First-principles data

Compound  Space group  System  Functional  Calculated max. energy gap near E$_{F}$ [eV]  Calculated E$_{LUMO}$ − E$_{HOMO}$ [eV]  measured
Y$_{2}$ScInN$_{4}$  I4/mmm  neutral Y self-interstitial, 32-atom cell  r2SCAN meta-GGA  0.634  0.000  -
In$_{2}$GaAlO$_{6}$  R3  -  DFT (PBE)  1.954  1.954  -
MgCr2O4  I41/amd  neutral Cr vacancy, 28-atom cell  r2SCAN meta-GGA  1.148  0.207  MgCr2O4 (Fd-3m): optical gap 1.95 eV (nanostructure, diffuse reflectance)
In$_{3}$Ga$_{4}$As$_{7}$  Cm  -  HSE06 hybrid DFT  0.281  0.281  -